According to HSE, In2Al2N3As (Cmm2) (at a pressure of 3 GPa) has a calculated band gap of 0.0 eV.
At the WC level, Cs2KCuF6 (cesium potassium copper fluoride) (Fm-3m) (-2.4% biaxial (111) strain at constant perpendicular cell length) shows a total magnetic moment per atom of 0.2 μB per atom.
According to GGA-PBEsol, ZnIn2S2TeSe (P1) has a bulk elastic modulus of 35 GPa.
At the vdW-DF3-opt2 level, YAu5As (yttrium gold arsenide) (P4/mmm) (remark: doubtful: it includes the strain energy of another functional's geometry) shows a ΔH_f of -0.3 eV per atom.
At the SCAN+rVV10 level, the Ba-Y-Li-Ag compound BaYLiAg (I4/mmm) shows a mean atomic volume of 29 Å3/atom.
According to r2SCAN+SOC, calcium oxide (P63/mmc) has a mean atomic volume of 14 Å3/atom. Experiment gives CaO (Fm-3m) a volume of 13.95 Å³/atom (298 K, diffraction).
According to HSE, the W-Ru-Ni compound WRuNi2 (I-4m2) has a ΔH_f of 0.0 eV per atom.
According to MACE-MPA-0 (machine-learned potential), the Hf-In-Pt compound Hf5InPt4 (C2/m) has a bulk elastic modulus of 114 GPa.